Simulation summary

DFT-PBEsol run on orthorhombic Sb2Se3, geometry optimized at the r²SCAN+rVV10 level (remark: on the structure from r²SCAN+rVV10) finished: high-frequency dielectric constant = 17.9; vs measured: electronic permittivity = 14.5 (Sb2S3 type, single crystal, in the basal plane, 90 K, infrared reflectivity)
DFT-PBE run on rock-salt PbSe [Fm-3m] finished: high-frequency dielectric constant = 20.2; vs measured: electronic permittivity = 25.2 (298 K)
r2SCANh run on alpha-NbO2 [I41/a] finished: high-frequency dielectric constant = 7.48; vs measured: electronic permittivity = 7.4 (low-temperature tetragonal, along c, 298 K, IR reflectance oscillator fit)
DFT-PBE run on 2H-MoSe2 [P63/mmc] finished: high-frequency dielectric constant = 11.0; vs measured: electronic permittivity = 17.1 (2H, in the basal plane, infrared reflectivity)
DFT-r2SCAN run on LiBa4Ta3O12 [P63mc], geometry optimized at the r²SCAN-D4 level finished: high-frequency dielectric constant = 4.34
BLYP run on BaCuB2O5 [C2] finished: high-frequency dielectric constant = 3.88
DFT-r2SCAN run on perovskite PrScO3 finished: high-frequency dielectric constant = 4.56
HSE06+D3 run on α-Cr2O3 finished: high-frequency dielectric constant = 5.26; vs measured: electronic permittivity = 6.5 (from n squared)
r2SCAN+D3 run on Ag6Mo10O33 [P-1] finished: high-frequency dielectric constant = 5.10
DFT-PBEsol run on Cu3CdTi4O12 [Im-3] finished: high-frequency dielectric constant = 11.8
r2SCAN with independent particles and HSE06's gap run on chalcopyrite AgGaS2 [I-42d], on the r2SCAN structure finished: high-frequency dielectric constant = 5.89; vs measured: electronic permittivity = 5.7 (optical reflectivity)
HSE06+D3 run on cubic BaZrO3 [Pm-3m] finished: high-frequency dielectric constant = 4.26; vs measured: electronic permittivity = 4